First-principles data

Crystal & Symmetry & Theory & Remark & Result & observed \\
\hline
I4/mmm In(101) on a Pm-3m PrMg(100) substrate, fit 2 & - & r2SCAN+rVV10 & - & work of separation 2.01 J/m²; shortest distance across 3.20 Å; contact potential 1.48 eV & - \\
Pnma Sb2Se3(100)/P21/c LaTaO4(100) interface & - & r2SCAN+rVV10 with HSE06 band edges & - & valence offset (film less substrate) 2.21 eV; conduction offset (film less substrate) -1.45 eV & - \\
P63/mmc Co(0001) on a P63/mmc V2AlC(0001) substrate & - & r2SCAN+rVV10 & - & work of separation 5.18 J/m²; shortest distance across 2.33 Å; contact potential 0.111 eV & - \\
Ta4AlC3 & P63/mmc & DFT-r2SCAN & - & volume 12.8 Å³/atom & volume = 12.64 Å³/atom (293 K, diffraction) \\
Pa-3 PdSb2(100) on a P212121 GeF2(011) substrate & - & r2SCAN+rVV10 & - & shortest distance across 3.11 Å; interface dipole -0.353 eV & - \\
tetragonal Fe3Ir & P4/mmm, No. 123 & DFT-r2SCAN & - & largest atomic moment 3.13 μB; magnetisation 2.20 T; size of the spin polarisation at Fermi level 23 %; lead of parallel spins over the best other order 51.7 meV per magnetic atom & - \\
Fm-3m Pd(111) on a Pmmn Cu3Sn(100) substrate & - & r2SCAN+rVV10 & - & work of separation 3.77 J/m²; shortest distance across 2.60 Å; contact potential 0.611 eV & - \\
In0.25Al0.1875Ga0.5625As/Al0.875Ga0.125As0.75Sb0.25 on GaAs(001) & - & HSE06 + spin-orbit coupling & - & electron barrier from the first layer into the second 0.132 eV; hole barrier from the first layer into the second 0.0168 eV; calculated first layer's gap 1.26 eV; calculated second layer's gap 1.41 eV & - \\
P6/mmm YbSi2(11-21) on a F-43m BAs(110) substrate & - & r2SCAN+rVV10 & this method failed a lab check: work of separation & work of separation 2.24 J/m² & - \\
vertical PdSe2/WS2 heterostructure of monolayers & - & r2SCAN+rVV10 with HSE06 band edges & this method failed a lab check: barrier for holes & hole barrier from the lower sheet into the upper 0.146 eV & - \\
P63/mmc Ta4AlC3(0001) on an I4/mmm Sm2O2Te(102) substrate & - & r2SCAN+rVV10 & this method failed a lab check: work of separation & work of separation 1.31 J/m² & - \\
P21/m MoTe2(001) on a P63/mmc GaS(0001) substrate & - & r2SCAN+rVV10 & - & shortest distance across 3.79 Å; interface dipole 0.0390 eV & - \\
orthorhombic LaSnBi & Cmcm, No. 63 & DFT-PBEsol & - & bulk modulus 57 GPa & - \\
P4/mmm TiAl(110) on P42/nmc HfO2(001) & - & r2SCAN+rVV10 with HSE06 band edges & this method failed a lab check: a barrier's change between two metals on one substrate & electron barrier 1.42 eV; hole barrier 4.89 eV & - \\
Al0.5625Ga0.4375N/Al0.125Ga0.875N on GaN(10−10) & - & HSE06 + spin-orbit coupling & this method failed a lab check: barrier for holes & hole barrier from the first layer into the second -0.262 eV & - \\
R-3 In6WO12(0001) on a R-3 MgPdF6(0001) substrate & - & r2SCAN+rVV10 & - & work of separation 0.583 J/m²; shortest distance across 1.98 Å; interface dipole -1.80 eV & - \\
P42/mnm MgTa2O6(100)/Pm-3m BaSnO3(100) interface & - & r2SCAN+rVV10 with HSE06 band edges & - & valence offset (film less substrate) -0.430 eV; conduction offset (film less substrate) 1.43 eV & - \\
BaNi2Si2 & Cmcm & DFT-r2SCAN & - & net moment 0.00 μB/atom & - \\
P6/mmm ZrB2(0001) on a Pnma BaCl2(001) substrate, fit 3 & - & r2SCAN+rVV10 & - & shortest distance across 2.68 Å; interface dipole 3.18 eV & - \\
Pm-3n V3Sb(110) on a R-3m PdCoO2(0001) substrate & - & r2SCAN+rVV10 & - & work of separation 6.03 J/m²; shortest distance across 2.33 Å; contact potential -0.678 eV & - \\
C2/m Al2O3(100)/P-4m2 AlInP2(001) [zincblende (100)] interface & - & r2SCAN+rVV10 with HSE06 band edges & - & valence offset (film less substrate) -3.36 eV; conduction offset (film less substrate) 1.09 eV & - \\
Pnma LaAsTe(001)/R-3m CuAlO2(01-12) interface & - & r2SCAN+rVV10 with HSE06 band edges & - & valence offset (film less substrate) 1.99 eV; conduction offset (film less substrate) -1.06 eV & - \\
hexagonal ScPdSn & P-62c, No. 190 & DFT-r2SCAN & - & volume 19.4 Å³/atom & - \\
Fm-3m Cs2TeBr6(111)/Fm-3m PbSe(111) interface & - & r2SCAN+rVV10 with HSE06 band edges & - & valence offset (film less substrate) -2.09 eV; conduction offset (film less substrate) 0.0339 eV & - \\
P4/nmm PaAs2(001) on P-4m2 Si3Ge(110) [diamond structure (100)] & - & r2SCAN+rVV10 & - & shortest distance across 2.49 Å; interface dipole -0.483 eV & - \\
InAs–In0.3125Ga0.6875As0.25Sb0.75 heterointerface, strained to GaSb (110) & - & HSE06 + spin-orbit coupling & - & electron barrier from the first layer into the second 0.578 eV; hole barrier from the first layer into the second -0.533 eV; calculated first layer's gap 0.253 eV; calculated second layer's gap 0.299 eV & - \\
Cmcm ScSi(010) on a R-3c Cr2O3(10-11) substrate & - & r2SCAN+rVV10 & - & shortest distance across 1.92 Å; interface dipole -2.04 eV & - \\
PdSi/CdSe(0001) contact & - & DFT-r2SCAN & - & interface energy 0.720 J/m² & - \\
Cmcm Nb2B3(010) on P42/mnm MoO2(100) & - & r2SCAN+rVV10 & - & work of separation 3.14 J/m²; shortest distance across 2.04 Å; contact potential -2.19 eV & - \\
P-4m2 InGaAs2(112) [zincblende (110)] on a Pbam Bi2Al4O9(100) substrate & - & r2SCAN+rVV10 & - & work of separation 0.663 J/m²; shortest distance across 1.82 Å; interface dipole 1.81 eV & - \\
F-43m GaP(110) on a R-3m RbLaSe2(10-14) substrate & - & r2SCAN+rVV10 & - & work of separation 0.387 J/m²; shortest distance across 2.53 Å; interface dipole 1.04 eV & - \\
Fm-3m Cu(100) on a C2/m As2Te3(201) substrate, fit 2 & - & r2SCAN+rVV10 & - & shortest distance across 2.36 Å; interface dipole -0.166 eV & - \\